{"compound": "In2Ga2AlN5", "space_group": "R3m", "system": "+2% uniaxial strain along [11-20]", "method": "PET-OMat-S (machine-learned potential)", "volume [Å³ per atom]": 11}
{"compound": "α-quartz SiO2", "space_group": "P3221", "system": "+3.6% biaxial strain in the (0001) plane, other dimensions held", "method": "PET-OMat-S (machine-learned potential)", "energy relative to the unstrained cell [meV/atom]": 9.731, "mean in-plane stress, positive in tension [GPa]": 3.349}
{"compound": "Hf₂O₆PbSr", "space_group": "No. 123", "system": "at the lattice parameters of SrPbTi₂O₆", "method": "SCAN", "remark": "doubtful", "hole mass (harmonic mean over directions) [m_e]": 1.637}
{"compound": "Cr₃Te₄", "space_group": "No. 12", "system": "ε_biax = -2% in the (010) plane", "method": "DFT (PBE)", "volume [Å³ per atom]": 24}
{"compound": "MgMn₂Se₄", "space_group": "No. 227", "method": "r2SCAN+rVV10", "calculated band gap [eV]": 0.0}
{"compound": "tetragonal strontium magnesium tungstate", "system": "ε_biax = -1.2% in the (001) plane", "expt.": "unstrained Sr2MgWO6 (I4/m): a = 5.585, c = 7.946 Å (powder X-ray diffraction)", "method": "DFT (PBE)", "lattice constant a [Å]": 5.559, "lattice constant c [Å]": 8.131, "density [g/cm³]": 6.335, "mean distance to the nearest neighbour [Å]": 2.083, "shortest distance from W to its first shell of neighbours [Å]": 1.930, "longest distance from W to its first shell of neighbours [Å]": 1.950}
{"compound": "ScInN2", "space_group": "P4/mmm", "method": "GW (G0W0 from PBE)", "calculated band gap [eV]": 1.0}
{"compound": "Cu₂IN", "space_group": "No. 119", "method": "DFT-LDA", "density [g/cm³]": 5.993, "mean distance to the nearest neighbour [Å]": 2.002, "lattice constant a [Å]": 3.531, "lattice constant c [Å]": 11.91, "mean distance from the I site to its 4 nearest neighbours [Å]": 3.018}